crystal; space group; case; theory; result; experimental value
SrZnGa; Imm2; -; PET-OMat-S (machine-learned potential); lowest zone-center optical phonon frequency (negative if imaginary) 48.75 cm^-1; -
tetragonal C1 Ge3; No. 115; -; DFT (PBEsol); E_form 0.5 eV per atom; -
Cd4Hg4S7Se; P3m1; -; DSH; calculated band gap E_g 1.2 eV; -
CsKH2S2; Pm; -1% biaxial strain in the (100) plane; DFT (PBEsol); volume per atom 26 A^3/atom; -
cubic Al1 O6 Pb2 Ta1; No. 225; -; GAM; E_form -1.8 eV per atom; -
trigonal Cl6 Cs2 Pu1; No. 164; -; DFT (PBEsol); volume per atom 32 A^3/atom; volume 32.26 Å³/atom (diffraction)
orthorhombic As1 Mg1 Na2 Sb1 Zn1; No. 25; -; HSE06 hybrid DFT; "ρ_calc 3.799 g/cm3; average nearest-neighbor distance 2.805 Å; average nearest-neighbor distance around As (CN = 8) 2.824 Å; average nearest-neighbor distance around Sb (CN = 8) 2.915 Å"; -
orthorhombic La2 S2 Te1; No. 71; -; revTPSS; calculated band gap E_g 2.1 eV; -